- Sr2PdO3 in Immm, #71, uniaxial [001] strain of -1%: PET-OMat-S+D3(BJ) (machine-learned potential) volume 15.0 Å³ per atom [experimental value: unstrained Sr2PdO3 (Immm): volume = 15.10 Å³/atom (diffraction)]
- In4Se3S in P3m1, #156: PBE+D3(BJ) volume 28.7 Å³ per atom
- Cs2AuCuO4 in Amm2, #38: SevenNet-0 (machine-learned potential) volume 24.3 Å³ per atom
- Au2NiIn in Pmmm, #47: DFT (PBE) volume 16.9 Å³ per atom
- WGeSi in I4mm, #107, ε_biax = -2% in the (001) plane: PET-OMat-S (machine-learned potential) volume 14.1 Å³ per atom
- wurtzite indium antimonide: MACE-MPA-0 (machine-learned potential) volume 36.1 Å³ per atom [experimental value: InSb (F-43m): volume = 33.85 Å³/atom (diffraction)]
- barium zinc fluoride in R-3m, #166: DFT (PBE) volume 15.7 Å³ per atom [experimental value: BaZnF4 (Cmc21): volume = 14.81 Å³/atom (100 K, diffraction)]
- NiHg4 in Im-3m, #229: r2SCAN meta-GGA volume 22.7 Å³ per atom
- KLiTa2O6 in R3, #146, ε_biax = -1.5% in the (0001) plane: SevenNet-l3i5 (machine-learned potential) volume 12.6 Å³ per atom
- ZrTa2 in I4/mmm, +1.5% uniaxial strain along [001]: DFT-LDA volume 18.7 Å³ per atom
- TiTaSiGe in Pmmn, #59, ε_biax = -1.2% in the (100) plane: DFT (PBE) volume 15.7 Å³ per atom
- Sn2SbNbO6 in Amm2: rev-vdW-DF2 volume 16.6 Å³ per atom
- c-hafnium oxide: PET-OMat-S (machine-learned potential) volume 10.9 Å³ per atom [experimental value: volume = 11.15 Å³/atom (diffraction)]
- BaPbTi2O6 in Pmm2, +1.5% biaxial strain in the (100) plane: AM05 (remark: doubtful: it relaxed to a cell whose proportions differ from the given one's by over 8%) volume 13.1 Å³ per atom
- Ni2WSn in Fm-3m, #225: r2SCAN meta-GGA volume 14.0 Å³ per atom
- Sr2Sn2As3Cl3 in Cm, #8: MACE-MPA-0 (machine-learned potential) volume 29.8 Å³ per atom
- Cs3Sb in P63/mmc: r2SCAN meta-GGA volume 52.2 Å³ per atom
- Heusler VMn2Al: PW91 (remark: doubtful) volume 12.3 Å³ per atom
- Mg3HgO4 in Cmmm, #65: MACE-MPA-0 (machine-learned potential) volume 11.0 Å³ per atom
- K5AgTe3 in P-62m, #189: DFT (PBEsol) volume 42.5 Å³ per atom
- GeSnS3Se in P3m1, -3% biaxial strain in the (0001) plane: PET-MAD-S 1.6+D3(BJ) (machine-learned potential) volume 21.2 Å³ per atom
- Sn3SeTe2 in C2/m, #12, uniaxial [010] strain of +1.6%: r2SCAN meta-GGA volume 30.8 Å³ per atom
- WMo3S8 in P-6m2, #187, ε_biax = -2.4% in the (0001) plane: DFT-LDA volume 16.2 Å³ per atom
- Ca2LaCP in P4mm, at 4 GPa: DFT (PBEsol) volume 21.8 Å³ per atom
- octalithium plumbate in R-3, #148: PET-OMAD-S (machine-learned potential) volume 9.2 Å³ per atom [experimental value: volume = 9.24 Å³/atom (diffraction)]
- MgZnO2 in Cm, #8, Cm ordered phase, 44% dissimilar pairs: DFT (PBE) volume 12.3 Å³ per atom
- TiO in P63/mmc: DFT-LDA volume 9.2 Å³ per atom [experimental value: TiO (Fm-3m): volume = 9.11 Å³/atom (diffraction)]
- iron(II) sulfide in P4/nmm, #129: optB88-vdW (remark: not the ground state; doubtful: it relaxed to a cell whose proportions differ from the given one's by over 8%) volume 14.3 Å³ per atom [experimental value: volume = 17.03 Å³/atom (298 K, diffraction)]
- magnesium germanium nitride in R3m, #160: DFT (PBEsol) volume 12.0 Å³ per atom
- AuBiS2 in P3m1, #156: DFT (PBEsol) volume 26.0 Å³ per atom
- MgAgP in Pnma, #62, ε_biax = +3% in the (001) plane: DFT (PBE) volume 18.3 Å³ per atom
- CsNiW2O8 in P-3m1, #164: PBE+U volume 20.4 Å³ per atom